With r2SCAN+rVV10, we obtain for Ag2HgSiTe4 (I-42m) a compression modulus of 48 GPa.
With r2SCAN+rVV10, we obtain for TaBSe (R-3m, #166) a compression modulus of 79 GPa.
With DFT (r2SCAN), we obtain for LaAuIn (P-62m, #189) a compression modulus of 78 GPa.
With r2SCAN+U, we obtain for CoMnAlO4 (P4122, #91) a compression modulus of 199 GPa.
With DFT (r2SCAN), we obtain for Mn2Cu3Ge (P63/mmc) a compression modulus of 122 GPa.
Calculations on ScZr2Al (I-4m2, #119) with DFT (r2SCAN) yield a compression modulus of 88 GPa.
With r2SCAN+rVV10, we obtain for MnFeS2 (P-4m2, #115) a compression modulus of 29 GPa.
Calculations on CaCl2·2H2O (Pbcn) with r2SCAN+rVV10 yield a compression modulus of 18 GPa.
Calculations on Ag5Ge (Cmmm, #65) with DFT (r2SCAN) yield a compression modulus of 99 GPa.
With DFT (r2SCAN), we obtain for Ta5CrRu4 (P4/mmm, #123) a compression modulus of 257 GPa.
With DFT (r2SCAN), we obtain for AgZnIn10S16 (P-4m2, #115) a compression modulus of 69 GPa.
Calculations on Cs3Zr7BCl20 (R-3c, #167) with r2SCAN+rVV10 yield a compression modulus of 23 GPa.
Calculations on Ba2ZnHfS5 (Cmc21, #36) with r2SCAN+rVV10 yield a compression modulus of 52 GPa.
Calculations on MoRh2B4 (Immm, #71) with DFT (r2SCAN) yield a compression modulus of 318 GPa.
With DFT (r2SCAN), we obtain for La2B3Cl (P-6m2, #187) a compression modulus of 76 GPa.
With DFT (r2SCAN), we obtain for CaCTeO5 (Pbca, #61) a compression modulus of 62 GPa.
With DFT (r2SCAN), we obtain for MgHfAu4 (C2/m, #12) a compression modulus of 134 GPa.
Calculations on Ba3Mg7Ge4 (C2/m, #12) with DFT (r2SCAN) yield a compression modulus of 40 GPa.
Calculations on AgSnTeSe (R-3m, #166) with r2SCAN+rVV10 yield a compression modulus of 39 GPa.
With DFT (r2SCAN), we obtain for Cr2C (Pbcn, #60) a compression modulus of 140 GPa.
With DFT (r2SCAN), we obtain for Mn3Al2Ge (Cmmm, #65) a compression modulus of 104 GPa.
Calculations on La2PtCuGe2 (P-6m2, #187) with DFT (r2SCAN) yield a compression modulus of 92 GPa.
With DFT (r2SCAN), we obtain for Fe5Ga3Ge2 (Cmcm, #63) a compression modulus of 123 GPa.
With DFT (r2SCAN), we obtain for Sc8IrAu2 (C2/m, #12) a compression modulus of 89 GPa.
Calculations on BaAg2TiSe3S (P1, #1) with r2SCAN+rVV10 yield a compression modulus of 40 GPa.
Calculations on LiSiBO4 (I-4, #82) with DFT (r2SCAN) yield a compression modulus of 102 GPa.
With DFT (r2SCAN), we obtain for Mg2PtGa3 (P63/mmc) a compression modulus of 101 GPa.
With DFT (r2SCAN), we obtain for SnWO4 (Pnna, #52) a compression modulus of 82 GPa. In experiments on SnWO4 (Pnna), the bulk modulus is 73.6 GPa (synchrotron powder XRD in a diamond-anvil cell).
With DFT (r2SCAN), we obtain for double perovskite Ba2MgTeO6 a compression modulus of 126 GPa.
With DFT (r2SCAN), we obtain for TaRhPt2 (Amm2, #38) a compression modulus of 288 GPa.
Calculations on LaRh2Ga3 (P6/mmm, #191) with DFT (r2SCAN) yield a compression modulus of 126 GPa.
Calculations on Ga2SnF8 (P-3m1) with DFT (r2SCAN) yield a compression modulus of 70 GPa.